DFT results

[DFT (LDA)] ordered In0.6Ga0.4P0.2Sb0.8 (0 1 0) surface (#44), 8.8 Å film: electron affinity χ = 4.4 eV
[DFT-r2SCAN] potassium aurate (KAuO2) (#63), (1 0 0) facet, 8.7 Å film: electron affinity χ = 2.4 eV
[SCAN] NaBeP (11-20) surface (#187), 20.1 Å film: electron affinity χ = 3.3 eV
[sX-LDA] BaCaAsF, (101) thin film, about 8 Å thick (on the ordered crystal's own axes): electron affinity χ = 2.2 eV
[DFT (LDA)] Al2GaPAs2 (0 1 0) surface (#44), 11.9 Å film: electron affinity χ = 4.4 eV
[DFT-r2SCAN] cesium bromide (CsBr) (#194), (11-20) facet, 12.4 Å film: electron affinity χ = 1.0 eV
[DFT-r2SCAN] MgY2Te4 (C2/m), (110) surface, 12.2 Å film: electron affinity χ = 3.8 eV
[DFT-PBEsol] CoPTe (0 0 1) surface (#198), 5.8 Å film: electron affinity χ = 4.6 eV
[DFT-HSE06] KHgTlTe (1 1 0) surface (#216), 5.7 Å film (remark: doubtful: the cells may differ in a second way, such as a distortion that only some of them made, so their differences needn't come from the stated change): electron affinity χ = 2.2 eV
[WC] Pb2SnSe3 (1 0 0) surface (#65), 9.1 Å film: electron affinity χ = 3.8 eV
[DFT-HSE06] ordered In0.25Al0.75P0.75Sb0.25 (11-20) surface (#160), 10.1 Å film: electron affinity χ = 4.3 eV
[DFT (LDA)] molybdenum ditelluride (MoTe2) (#187), 2D sheet, 3 layers (remark: doubtful): electron affinity χ = 4.2 eV [measured: MoTe2 (P63/mmc): electron affinity = 4.14 eV (film, 5.6 nm, UPS valence edge combined with the Tauc gap)]
[PBEsol+SOC] lithium hexachloroiridate(IV) (Li2IrCl6) (#148), 2D sheet, 1 layer (remark: doubtful): electron affinity χ = 6.7 eV
[r2SCAN+rVV10] manganese carbonate (MnCO3) (#13), (0 1 0) facet, 14.3 Å film (remark: not the ground state): electron affinity χ = 2.9 eV
[DFT (LDA)] K2MnH6 (1 1 0) surface (#225), 11.4 Å film: electron affinity χ = 4.1 eV
[DFT-HSE06] Rb2MgClBr3 (1 0 0) surface (#71), 7.5 Å film: electron affinity χ = 1.8 eV
[DFT-HSE06] CsAuTe, (001) thin film, about 14 Å thick, with Na for the outermost Cs: electron affinity χ = 3.5 eV
[DFT (LDA)] CaMnF6 (0 1 0) surface (#12), 11.4 Å film: electron affinity χ = 6.4 eV
[DFT-r2SCAN] ordered Mg0.2Zn0.8S0.8Se0.2 (1 0 0) surface (#44), 7.7 Å film: electron affinity χ = 3.3 eV
[DFT-HSE06] MgH2OCl2 (1 0 0) surface (#62), 13.2 Å film: electron affinity χ = 2.0 eV
[DFT-r2SCAN] Cs2CdAsH (1 0 0) surface (#11), 21.7 Å film: electron affinity χ = 0.6 eV
[mBEEF] YAgSe2 (P-3m1), (11-20) surface, 12.1 Å film: electron affinity χ = 3.7 eV
[BLYP] CaZnPH (11-20) surface (#186), 9.9 Å film: electron affinity χ = 2.3 eV
[DFT-r2SCAN] HfSnPtSe6, neutral Se-on-Pt antisite (Se_Pt) in a sheet, 36-atom cell: electron affinity χ = 5.1 eV